{"formula": "X2-Sc2SiO5", "sg": "C2/c", "xc": "LAK", "calculated largest energy gap near the Fermi level [eV]": 5.188, "calculated highest occupied to lowest unoccupied eigenvalue gap [eV]": 5.188}
{"formula": "TiMo₃Se₈", "sg": "P-6m2, hexagonal", "case": "iodine incorporated on the selenium sublattice (site 2 of 4), on 1 of 24 sublattice sites", "xc": "HSE03", "electronic density of states near the Fermi level (within about 0.4 eV) [states/eV per atom]": 0.247}
{"formula": "FrRbO₄", "sg": "C2/m, monoclinic", "xc": "r2SCAN+D3(BJ)-ATM", "volume per atom [A^3/atom]": 21.1}
{"formula": "Zr₂CoS₄(010) slab", "sg": "Cm, monoclinic", "case": "8.9 Å slab", "xc": "r2SCAN", "remark": "doubtful", "valence band maximum below the vacuum level [eV]": 4.61}
{"formula": "YNi₂Zn₄", "sg": "I4/mmm, tetragonal", "xc": "PET-OMat-S (machine-learned potential)", "Hill shear modulus [GPa]": 45.80, "modulus of elasticity (Hill average) [GPa]": 119.7, "stiffness matrix element C11 [GPa]": 157.4, "stiffness matrix element C12 [GPa]": 99.06, "stiffness matrix element C13 [GPa]": 50.74, "stiffness matrix element C33 [GPa]": 213.1}
{"formula": "barium trisulfide (BaS₃)", "sg": "Aea2, orthorhombic", "observed": "BaS3 (P21212): volume 24.16 Å³/atom (diffraction)", "xc": "PBEsol+D3", "volume per atom [A^3/atom]": 26.5}
{"formula": "AlB2-type BaGa₂", "case": "neutral barium vacancy defect, Ba-rich case, periodic cell with 24 atoms", "xc": "HSE06", "remark": "doubtful: it includes the strain energy of another functional's geometry", "formation energy [eV]": 3.21}
{"formula": "MoAl₅", "sg": "C2/c, monoclinic", "case": "gold incorporated on the aluminum sublattice (next to 10 Al and 2 Mo), on 1 of 30 sublattice sites", "xc": "r2SCAN-L", "remark": "doubtful: it includes the strain energy of another functional's geometry", "substitution energy [eV]": -0.06}